We ran GGA-PBEsol on YSc2GaN4 [Cm, no. 8] (fixed YSc2InN4 cell) (remark: doubtful) and found that its electron effective mass m* is 0.35 mₑ.
When Li8PbO6 [R-3, no. 148] (uniaxial strain ε = -1.6% along [0001]) is calculated with PBE0@PBE, the calculated lowest direct bandgap is 4.971 eV.
We ran DFT-LDA on Co2Pd [P-3m1, no. 164] and found that its magnetic moment per atom is 1.3 Bohr magnetons per atom.
We ran PET-OMat-S (machine-learned potential) on InBiCr2O6 [R3] and found that its G_Hill is 62.90 GPa, its VRH Young's modulus is 165.9 GPa, its C11 is 258.9 GPa, its C12 is 134.3 GPa, its C13 is 105.8 GPa and its C33 is 190.1 GPa.
We ran GFN1-xTB (tight binding) on HfSi7C8 [Pm, no. 6] and found that its electron effective mass m* is 3.61 mₑ.
When CsMn2P2 [I4/mmm, no. 139] is calculated with GGA-PBE, the magnetic moment per atom is 0.7 Bohr magnetons per atom.
When HfTiB2 [P21/m] is calculated with SCAN, the calculated energy band gap is 0.0 eV.
We ran SevenNet-l3i5 (machine-learned potential) on Fe2Ni5 [C2/m] (remark: without LO-TO splitting) and found that its ω_max(Γ) is 267 cm⁻¹.
We ran MACE-MPA-0 (machine-learned potential) on TaNbN2 [P3m1, no. 156] and found that its G_Hill is 42.83 GPa, its VRH Young's modulus is 120.9 GPa, its C11 is 280.5 GPa, its C12 is 198.4 GPa, its C13 is 195.4 GPa and its C33 is 301.7 GPa.
When BaSrTi2O6 [Fm-3m, no. 225] (under biaxial strain of +1.2% in the (110) plane) is calculated with CHGNet 0.3.0 (machine-learned potential), the volume per atom is 13 Å³ per atom.
When LiAgCl2 [Pmn2_1, no. 31] is calculated with SevenNet-0 (machine-learned potential), the K_0 is 25 GPa.
We ran DFT-LDA on CrN [P6_3/mmc, no. 194] and found that its near-Fermi-level density of states (DOS, window half-width ≈ 0.2 eV) is 0.650 states/eV per atom.
When LuGa3 [Pm-3m, no. 221] is calculated with BLYP, the near-Fermi-level density of states (DOS, window half-width ≈ 0.2 eV) is 0.381 states/eV per atom, the Fermi-surface average of v_F is 7.965 10⁵ m/s, the G_Hill is 21.00 GPa, the VRH Young's modulus is 55.48 GPa, the C11 is 83.41 GPa and the C12 is 35.62 GPa.
We ran PW91 on TaNbMo [P3m1, no. 156] (fixed TaWMo cell) and found that its near-Fermi-level density of states (DOS, window half-width ≈ 0.2 eV) is 0.894 states/eV per atom and its Fermi-surface average of v_F is 4.975 10⁵ m/s.
When orthorhombic tridymite (SiO2) [C2221] is calculated with GGA-PBEsol, the volume per atom is 15 Å³ per atom. When it is measured, the volume is 15.08 Å³/atom (diffraction).
We ran GGA-PBEsol on In2GaBi3 [C222, no. 21] (under biaxial strain of -1.6% in the (100) plane) and found that its longest In bond length in the first coordination shell is 3.767 Å and its relative change in the (100) interplanar spacing is 1.673 %.